compound  symmetry  system  measured  method  remark  result
Ti4Mo4C5  Cm  neutral C vacancy defect (site 1 of 4), 26-atom supercell  -  GGA-PBE  -  average outward displacement of the defect's nearest neighbors 0.022 Å; maximum host-atom displacement 0.073 Å
NaNO2  Imm2  -  static permittivity = 8  GGA-PBEsol  -  static k value 5.0
WMoS4  -  two-dimensional (2D) nanosheet, at an in-plane biaxial strain of +1%  -  HSE06@PBE  -  electron affinity 3.76 eV
ditantalum pentoxide (Ta2O5)  Cmmm  neutral O self-interstitial, 28-atom supercell  undoped Ta2O5 (Amm2): band gap = 4.0 eV (powder, diffuse reflectance)  HSE06@PBE  -  calculated maximum bandgap in the neighbourhood of the Fermi energy 4.020 eV; calculated HOMO-LUMO gap 4.020 eV
sodium yttrium oxide (NaYO2)  R-3m  (11-20) surface, 5.1 Å thick film  -  GGA-PBE  -  ionization potential 3.84 eV
ScInGaAlO6  R3  -  -  DFT-LDA  -  m_e* 0.36 m_e
CsTlMg2Cl6  P-6m2  -  -  PBE0  doubtful: it includes the strain energy of another functional's geometry  mixing enthalpy with respect to P63/mmc CsMgCl3 and P63/mmc TlMgCl3 3.023 meV atom⁻¹
KCu4Se3  P4/mmm  -  a = 4.018, c = 9.72 Å  r2SCAN meta-GGA  -  cell parameter a 3.970 Å; c lattice constant 9.864 Å
GeSb  Fm-3m  (001) surface, 14.3 Å film  -  optB88-vdW  -  electron work function 4.48 eV
AlGaPAs  Pmm2  neutral As vacancy, 32-atom cell  -  r2SCAN meta-GGA  -  total magnetic moment per cell 0.930 Bohr magnetons; maximum local spin moment 0.058 Bohr magnetons
Ru4Rh2CoNiAl8  Cmmm  -  -  GGA-PBE  -  density of states within about 0.4 eV of the Fermi energy 0.433 states/eV per atom
TaNbC2  P-6  Pb substituting for Ta (3-fold site), x_Pb = 11.1%  -  GGA-PBEsol  -  cell parameter a 5.307 Å; c lattice constant 5.958 Å; ⟨d_NN⟩ (dopant site, 3-fold coordination) 2.619 Å; change in average atomic volume 1.782 %
fcc nickel  -  -  volume = 10.94 Å³/atom (293 K, diffraction)  GGA-PBE  -  average volume per atom 10.9 Å³ per atom
SnGeS2  Pmc21  two-dimensional (2D) nanosheet, 1 layer thick  -  rev-vdW-DF2  doubtful  harmonic average of the effective mass of holes over crystal directions 0.893 m_e
niobium(IV) sulfide (NbS2)  P42/mnm  (001) surface, 8.2 Å thick film  -  GGA-PBEsol  -  average nearest-neighbor distance ⟨d_NN⟩ 2.362 Å; extent of the slab's atomic coordinates along the surface normal 6.871 Å; shortest interatomic contact 2.259 Å
HfTiO4  C2/m  (100) surface, 15.0 Å film  -  PW91  -  electron affinity 4.12 eV
Al2Cu  -  slab model of the (101) surface, slab thickness of about 10 Å  -  GGA-PBEsol  -  electron work function 4.59 eV
barium diazenide (BaN2)  C2/c  (010) surface, 4.4 Å thick film  -  GGA-PBE  -  electron work function 1.58 eV
HfGeSi2N4O2  P1  -  -  DFT-LDA  -  average volume per atom 13.7 Å³ per atom
α-CsCl  Pm-3m  (110) surface, 5.8 Å film  CsCl (Pm-3m): ionisation energy = 7.71 eV (photoelectric threshold)  TPSS  -  ionization potential 5.51 eV
Mg2ZnCuO4  Pm  -  -  HSEsol  -  net magnetic moment μ 0.12 μ_B/atom
GaAl3PSbAs2  Pm  -  -  PBE0  -  calculated band gap E_g 2.01 eV
ZnPS3  C2/m  -  -  r²SCAN+D3(BJ)  -  m_e* 0.33 m_e
moissanite-6H (carborundum)  -  B substituting for C (site 1 of 3), 1-in-24 replacement  -  GGA-PBEsol  -  cell parameter a 3.089 Å; c lattice constant 15.22 Å; ⟨d_NN⟩ (dopant site, 4-fold coordination) 1.951 Å; change in average atomic volume 0.902 %
SnSi5Ge6  P3m1  neutral Ge vacancy defect (site 2 of 6), 48-atom supercell  -  r2SCAN meta-GGA  doubtful: a label or description may not fit the structure that was computed  calculated HOMO-LUMO gap 0.000 eV
HgSe  -  (110) film, about 9 Å thick  -  DFT-LDA  -  ionization potential 5.38 eV
LiAlS2  R3m  -  -  GGA-PBEsol  -  formation energy per atom -1.14 eV atom⁻¹
CoNiAl2  P21  (100) surface, 4.6 Å film  -  MEAM (force field)  -  surface energy γ 1.54 J/m²
GeSb2STe3  R3m  -  -  rev-vdW-DF2  doubtful: the gap is so narrow that the bands may be inverted  m_e* 0.15 m_e
hexagonal gadolinium sesquioxide  -  -  -  DFT-LDA  -  net magnetic moment μ 2.80 μ_B/atom
Li2TaNbO6  R3  neutral Li-on-Nb antisite, 40-atom supercell  -  GGA-PBE  -  average outward displacement of the defect's nearest neighbors 0.134 Å; maximum host-atom displacement 0.224 Å
RuCoNiSi6(100) slab  Imm2  7.6 Å thick film  -  GGA-PBE  -  electron work function 4.84 eV